How well do first-principles methods describe PrMnGe (P4/nmm)?

Lattice constant c
- calculated, PBEsol: 7.134 Å
- expt.: 7.308 Å

Lattice constant a
- calculated, PBEsol: 3.982 Å
- expt.: 4.182 Å